Computed values

Cs₂SiCl₅I (space group I4mm); N12; volume 33.9 Å³ per atom
ordered NbW₀.₅Mo₀.₅ (space group P4/mmm); HSE; density of states within about 0.2 eV of the Fermi level 0.584 states/eV per atom; mean Fermi velocity 7.160 10⁵ m/s
intermetallic Zr₂MoAu (space group P4/mmm), [100]–[001] shear strain: +0.75%; r²SCAN (remark: without LO-TO splitting); highest zone-center phonon frequency 228 cm⁻¹
NaLi3Be2Te2S2 (space group Cm); GGA-PBEsol; volume 18.9 Å³ per atom
SnSi2 (space group I41/amd), -0.8% biaxial strain in the (110) plane; AM05; volume 24.2 Å³ per atom
cotunnite-type barium hydride; GGA-PBEsol; volume 17.5 Å³ per atom [observed: volume 18.54 Å³/atom (diffraction)]
CrVO4-type gallium phosphate; vdW-DF-C09; calculated band gap 2.87 eV [observed: GaPO4 (P3121): band gap 7.1 eV]
B3N2P (space group I-4m2); GW (G₀W₀@PBE); calculated smallest direct gap 2.587 eV
lanthanum hafnium bismuth oxide (LaHfBiO₆) (space group P312); SCAN; formation energy -2.70 eV per atom
Sc4Al3GaO12 (space group P-1); SevenNet-0 (machine-learned potential); lowest optical phonon at the zone centre (negative if imaginary) 117.2 cm⁻¹
Ga₃Al₃P₂Sb₄ (space group P3m1); r²SCAN; volume 26.2 Å³ per atom
intermetallic SrMg₂Rh (space group R3m); HSE; density of states within about 0.2 eV of the Fermi level 0.377 states/eV per atom; mean Fermi velocity 6.728 10⁵ m/s